DFT results

## ErVO4 (I41/amd)
DD-r2SCANH results
remark: 4f levels left out
theoretical bandgap energy: 5.51 eV

## SrCa2CdO4 (R-3m)
r²SCAN results
net magnetization: 0.00 μB/atom

## MgCd<sub>4</sub>Se<sub>5</sub> (I-4), (210) facet
r2SCAN+rVV10 results
E<sub>surf</sub>: 0.51 J/m^2

## ZrInAl (I4<sub>1</sub>/amd)
r²SCAN results
ρ<sub>calc</sub>: 6.47 g/cm^3
formation energy ΔE<sub>cp</sub> relative to the most competing phases: 37 meV atom⁻¹
energy of cohesion: 4.36 eV/atom
total DOS at the Fermi energy: 0.26 per eV per atom

## W<sub>2</sub>Mn<sub>3</sub>Si (P6<sub>3</sub>/mmc)
r²SCAN results
maximum local magnetic moment: 1.90 μ_B
magnetization: 0.00 T
abs(P(E<sub>F</sub>)): 0.00 %
magnetic energy difference ΔE = E<sub>other</sub> − E<sub>FM</sub> (lowest-energy other order): -23 meV per magnetic atom

## hexagonal copper(II) selenide
r²SCAN results
average volume per atom: 19.9 Å³ per atom
experiment: volume 19.31 Å³/atom (diffraction)

## Sc<sub>11</sub>Ge<sub>10</sub> (I4/mmm)
r2SCAN+rVV10, with faces that a learned potential relaxed and DFT didn't results
5 nm particle formation energy from slabs optimized with a machine learning potential rather than DFT: -0.708 eV/atom

## Ti<sub>2</sub>TaMo<sub>2</sub> (R-3m), (0001) facet
r²SCAN results
vacuum work function: 3.69 eV

## Pr4Rh7Sb6 (Im-3m)
r²SCAN results
B<sub>0</sub>: 119 GPa

## defect chalcopyrite HgAl<sub>2</sub>Se<sub>4</sub>
HSE results
theoretical bandgap energy: 2.46 eV

## Ba8Zn7Pd(CO3)8F16 (P-6)
r²SCAN results
ρ<sub>calc</sub>: 5.05 g/cm^3
formation energy ΔE<sub>cp</sub> relative to the most competing phases: 20 meV atom⁻¹
energy of cohesion: 5.23 eV/atom

## Sb<sub>8</sub>Te<sub>9</sub> (R-3m)
HSE results
theoretical bandgap energy: 0.07 eV

## MgTa2N3 (P63/mcm)
HSE results
theoretical bandgap energy: 0.16 eV

## MgCdGe<sub>2</sub>P<sub>4</sub> (I-4), chromium incorporated on the germanium sublattice
r2SCAN, against HSE06's band edges results
E<sub>C</sub> − E<sub>D</sub>: 2.04 eV
acceptor ionisation energy (E<sub>A</sub> − E<sub>V</sub>): 1.28 eV
distance of the deepest charge transition level from the closer band edge: 0.90 eV

## Ca23AgHf4O32 (P2/m)
r²SCAN results
B<sub>0</sub>: 108 GPa

## SrGeSe<sub>2</sub> (P2<sub>1</sub>/c)
HSE results
theoretical minimum direct band gap: 2.02 eV
theoretical band-gap energy (incl. SOC): 2.01 eV

## HfBi (Cmcm)
r²SCAN results
B<sub>0</sub>: 94 GPa

## Al<sub>2</sub>SnSe (I-42d)
r²SCAN results
electron density-of-states effective mass: 0.57 m_e
hole density-of-states effective mass: 5.24 m_e
smallest vertical gap to the next band up among states near the conduction band edge: 0.00 eV
effective electron mass m<sub>n</sub>* in the direction of lowest mass: 0.31 m_e
m*<sub>e</sub> along the heaviest axis: 0.41 m_e
absolute CBM offset between spin channels: 0.00 eV

## Mo4N3 (Imm2)
r²SCAN results
modulus of elasticity in shear: 185 GPa
E-modulus: 473 GPa

## α-lithium aluminate (R-3m)
HSE results
theoretical bandgap energy: 8.50 eV

## ReTeSe (F-43m), (100) facet
r²SCAN results
vacuum work function: 4.66 eV

## TlCa<sub>7</sub>Ag<sub>16</sub>Se<sub>16</sub> (P-3m1)
r2SCANh results
net magnetization: 0.01 μB/atom

## Zr<sub>3</sub>Fe<sub>4</sub>Si<sub>4</sub> (Immm)
r²SCAN results
enthalpy of formation: -0.62 eV/atom

## CoNi7Si8 (P-1), (001) surface, no spin
r²SCAN results
vacuum work function: 4.79 eV